{"compound": "orthorhombic NiGe", "space_group": "Pnma", "system": "+1% uniaxial strain along [001]", "method": "PET-OMAD-S (machine-learned potential)", "volume [Å³/atom]": 13.2, "experiment": "unstrained NiGe (Pnma): volume = 13.40 Å³/atom (diffraction)"}
{"compound": "rhombohedral Cs3TlF4", "space_group": "R3m", "system": "biaxially strained by -1% in the (0001) plane", "method": "PET-MAD-S 1.6 (machine-learned potential)", "remark": "without LO-TO splitting", "highest zone-center phonon [cm-1]": 227}
{"compound": "magnesite (magnesium carbonate)", "system": "uniaxially strained by -1.5% along [1-100]", "method": "PET-OMat-S+D3(BJ) (machine-learned potential)", "volume [Å³/atom]": 9.3, "experiment": "unstrained MgCO3 (R-3c): volume = 9.30 Å³/atom (diffraction)"}
{"compound": "cubic zinc peroxide", "space_group": "Pa-3", "system": "biaxially strained by +3% in the (001) plane", "method": "r2SCAN", "theoretical smallest direct gap [eV]": 2.889}
{"compound": "orthorhombic Ba2PtO4", "space_group": "Cmmm", "method": "r2SCAN", "remark": "doubtful", "electron effective mass [m_e]": 2.36}
{"compound": "tetragonal CaAg2GeSi", "space_group": "I4mm", "method": "r2SCAN", "volume [Å³/atom]": 19.7}
{"compound": "MgLaNO", "space_group": "Pmc21", "method": "r2SCAN", "remark": "doubtful", "hole mass (harmonic mean over directions) [m_e]": 1.139}
{"compound": "tetragonal AuLiCuPSe4", "space_group": "I-4", "method": "PBEsol", "hole mass (harmonic mean over directions) [m_e]": 0.215, "highest zone-centre vibration of the computed cell [cm⁻¹]": 378.4}
{"compound": "tetragonal IrNiSi4", "space_group": "P4/mmm", "method": "PBEsol", "remark": "without LO-TO splitting", "highest zone-center phonon [cm-1]": 428}
{"compound": "tetragonal YV2Ge2", "space_group": "I4/mmm", "method": "HSE12s", "density of states within about 0.2 eV of the Fermi level [states/eV per atom]": 0.268}
{"compound": "trigonal InGa2Al3Sb6", "space_group": "P3m1", "method": "PBEsol", "volume [Å³/atom]": 29.8}
{"compound": "orthorhombic LaSO", "space_group": "Cmce", "method": "r2SCAN+rVV10", "formation energy [eV/atom]": -2.98}
{"compound": "monoclinic CsK2Ac3Te6", "space_group": "C2/m", "method": "PBEsol", "formation energy [eV/atom]": -1.45}
{"compound": "In2ZrF6", "space_group": "P-3m1", "system": "-3.6% biaxial strain in the (0001) plane", "method": "rVV10", "energy relative to the unstrained cell [meV/atom]": 6.760, "mean in-plane stress, positive in tension [GPa]": -1.758}
{"compound": "tetragonal ordered ZrSi0.5Ge0.5O4", "space_group": "I-4m2", "system": "biaxially strained by -1% in the (110) plane", "method": "PBEsol", "energy relative to the unstrained cell [meV/atom]": 2.185, "mean in-plane stress, positive in tension [GPa]": -3.107}
{"compound": "Nb3Pd", "space_group": "Pm-3n", "method": "r2SCAN", "bulk modulus [GPa]": 197}
{"compound": "hexagonal CuZrSn", "space_group": "P6_3mc", "method": "TM", "density of states within about 0.2 eV of the Fermi level [states/eV per atom]": 0.412}
{"compound": "RuMo3CN", "space_group": "Imm2", "method": "PBEsol", "remark": "without LO-TO splitting", "highest zone-center phonon [cm-1]": 677}
{"compound": "scheelite-type yttrium orthovanadate", "system": "uniaxially strained by -1% along [001]", "method": "GLLB-SC", "theoretical band gap [eV]": 4.57, "experiment": "unstrained YVO4 (I41/amd): band gap = 3.5 eV (host of activated phosphor)"}
{"compound": "monoclinic LuScGe2O7", "space_group": "C2", "method": "MACE-MPA-0+D3(BJ) (machine-learned potential)", "shear modulus (Hill average) [GPa]": 48.77, "Young's modulus (Hill average) [GPa]": 131.4, "Poisson's ratio (Hill average)": 0.347, "longitudinal speed of sound in a polycrystal [km/s]": 6.125, "transverse speed of sound in a polycrystal [km/s]": 2.966, "elastic Debye temperature [K]": 422.1}
{"compound": "Mg4TaPN6", "space_group": "Cm", "method": "optPBE-vdW", "volume [Å³/atom]": 12.3}
{"compound": "rhombohedral In2Al2N3As", "space_group": "R3m", "method": "HSE06", "density of states within about 0.2 eV of the Fermi level [states/eV per atom]": 0.121}
{"compound": "InAl2P2As", "space_group": "I-4m2", "system": "-1.2% uniaxial strain along [110]", "method": "r2SCAN", "mean transverse strain [%]": 0.409}
{"compound": "theta-manganese mononitride", "system": "uniaxially strained by +3% along [110]", "method": "PBEsol+SOC", "magnetic moment [μB/atom]": 0.00}
{"compound": "CaSiAs2", "space_group": "I-42d", "method": "DD-RSH-CAM", "theoretical band gap [eV]": 1.51}
{"compound": "tetragonal Cu2Co2PtNi", "space_group": "P4/mmm", "system": "biaxially strained by -0.5% in the (001) plane", "method": "PBEsol", "volume [Å³/atom]": 11.6}
{"compound": "KLi2As", "space_group": "Pmmn", "method": "MACE-MPA-0+D3(BJ) (machine-learned potential)", "formation energy [eV/atom]": -0.62}
{"compound": "Zr2ZnGa", "space_group": "P4/mmm", "method": "PBEsol", "resistivity times mean free path, ρλ (mean over directions) [10⁻¹⁶ Ω m²]": 11.05, "resistivity times mean free path, ρλ (in the basal plane) [10⁻¹⁶ Ω m²]": 8.667, "resistivity times mean free path, ρλ (along c) [10⁻¹⁶ Ω m²]": 24.54, "Poisson's ratio (Hill average)": 0.330, "longitudinal speed of sound in a polycrystal [km/s]": 4.844, "transverse speed of sound in a polycrystal [km/s]": 2.440}
{"compound": "hexagonal AuAl", "space_group": "P-6m2", "method": "WC", "density of states within about 0.2 eV of the Fermi level [states/eV per atom]": 0.283, "mean Fermi velocity [10⁵ m/s]": 11.64}
{"compound": "Co3Ag2Ni3", "space_group": "P3m1", "method": "r2SCAN", "formation energy [eV/atom]": 0.18}
{"compound": "MgCdZn2O4", "space_group": "Amm2", "method": "LDA", "volume [Å³/atom]": 13.1}
{"compound": "monoclinic ordered Ba2Zn0.75Cd0.25", "space_group": "C2/m", "method": "PET-MAD-S 1.6 (machine-learned potential)", "shear modulus (Hill average) [GPa]": 9.54, "Young's modulus (Hill average) [GPa]": 23.59, "highest zone-centre vibration of the computed cell [cm⁻¹]": 99.69, "energy of mixing from Ba2Zn and Ba2Cd in the I4/mmm structure [meV/atom]": 4.126, "Poisson's ratio (Hill average)": 0.236, "longitudinal speed of sound in a polycrystal [km/s]": 2.496}